{"formula": "TiGaCl6", "sg": "R3", "xc": "DFT (LDA)", "maximum site-projected spin moment [μ_B]": 0.603}
{"formula": "AgNiF4", "sg": "Cmmm", "xc": "DFT (LDA)", "maximum site-projected spin moment [μ_B]": 1.078}
{"formula": "cubic SRO", "xc": "HSEsol", "maximum site-projected spin moment [μ_B]": 1.537, "lab value": "SrRuO3 (perovskite, Pnma): ordered moment = 1.4 μB (for Ru, neutron diffraction)"}
{"formula": "nickel orthotellurate (Ni3TeO6)", "sg": "R3", "xc": "LAK", "maximum site-projected spin moment [μ_B]": 1.678, "lab value": "ordered moment = 2.03 μB (for Ni, neutron powder diffraction)"}
{"formula": "KEuHfWO6", "sg": "F-43m", "xc": "PBE+U", "maximum site-projected spin moment [μ_B]": 6.728}
{"formula": "TiIrBr6", "sg": "C2", "xc": "PBE+D3(BJ)", "maximum site-projected spin moment [μ_B]": 0.742}
{"formula": "manganese dichloride (MnCl2)", "sg": "Fm-3m", "xc": "rSCAN", "remark": "not the ground state", "maximum site-projected spin moment [μ_B]": 4.616}
{"formula": "La3V5SiO14", "sg": "P1", "xc": "PBE+U", "maximum site-projected spin moment [μ_B]": 1.920}